{"compound": "CuGaSSe", "space_group": "Cc", "method": "DFT-HSE06", "theoretical minimum vertical band gap [eV]": 1.768, "lab value": "CuGaSSe (I-42d): optical gap 1.92 eV (absorption)"}
{"compound": "TaVO5", "space_group": "P21/m", "method": "DFT-PBEsol", "cell volume per atom [Å³ per atom]": 12.7, "lab value": "TaVO5 (Pnma): volume 16.19 Å³/atom (diffraction)"}
{"compound": "zinc-blende indium phosphide(110) slab", "space_group": "F-43m", "system": "12.5 Å thin film", "method": "DFT-PBEsol", "CBM depth below vacuum [eV]": 4.12, "lab value": "electron affinity 4.4 eV ((110) face, derived from the photoelectric threshold)"}
{"compound": "boron nitride", "system": "2D sheet, +1.6% in-plane biaxial strain", "method": "PBE0@PBE", "theoretical width of the largest electronic gap close to EF [eV]": 6.364, "theoretical occupied-unoccupied gap [eV]": 6.364}
{"compound": "Janus SnSSe", "system": "2D sheet, layer number N = 1", "method": "DFT-HSE06", "remark": "doubtful", "valence band maximum below the vacuum level [eV]": 6.83}
{"compound": "In3PAsSb(010) slab", "space_group": "Cm", "system": "6.5 Å thin film", "method": "DFT-PBEsol", "γ_surf [J/m^2]": 0.56}
{"compound": "ordered W0.5Mo0.5N(11-20) slab", "space_group": "P3m1", "system": "4.2 Å thin film", "method": "DFT-r2SCAN", "density of states within about 0.2 eV of the Fermi energy [states/eV per atom]": 0.418}
{"compound": "SrAlGeH(11-20) slab", "space_group": "P3m1", "system": "4.2 Å thin film", "method": "DFT-PBE", "valence band maximum below the vacuum level [eV]": 3.68}